zinc-blende ZnS in F-43m, no. 216 by B3PW91 → theoretical lowest direct band-gap energy E_dir 3.580 eV [measured: band gap 3.66 eV (zincblende, 300 K, direct)]
Mg3CdTe4 in P-43m, no. 215, +1.12% shear strain between [001] and [110] by r²SCAN → theoretical lowest direct band-gap energy E_dir 2.281 eV [measured: Mg3CdTe4 (alloy, F-43m): band gap 2.8 eV (film)]
LuAlO3 in R32, no. 155 by HSEsol → theoretical lowest direct band-gap energy E_dir 5.889 eV
half-Heusler TiPtGe in F-43m, no. 216 by GW (G0W0@PBE) → theoretical lowest direct band-gap energy E_dir 2.313 eV
Ge2HfN4 in P21/m by PBE → theoretical lowest direct band-gap energy E_dir 1.659 eV
Al4TeSeS2, free-standing 2D crystal by B3LYP+D3(BJ)-ATM → theoretical lowest direct band-gap energy E_dir 2.801 eV
WMo3S8 in Pmm2, no. 25 by HSE06@PBE → theoretical lowest direct band-gap energy E_dir 1.958 eV
SnSSe, free-standing 2D crystal, +6% biaxial strain in its plane by HSE06@PBE → theoretical lowest direct band-gap energy E_dir 1.905 eV
InGaN2 in P3m1, no. 156 by GW (G0W0@PBE) → theoretical lowest direct band-gap energy E_dir 0.721 eV [measured: In0.5Ga0.5N (alloy, wurtzite, P63mc): band gap 1.75 eV (film, 295 K, optical absorption)]
BN in Fmm2, no. 42 by r²SCAN → theoretical lowest direct band-gap energy E_dir 5.169 eV [measured: BN (hexagonal (layered), P63/mmc): smallest direct gap 6.42 eV (film, 300 K, photocurrent excitation spectroscopy)]
CuAu-I GaAlAs2, -2% biaxial strain in the (001) plane by LDA → theoretical lowest direct band-gap energy E_dir 1.143 eV
Sc2In2GaN5 in Cm by PBEsol → theoretical lowest direct band-gap energy E_dir 1.926 eV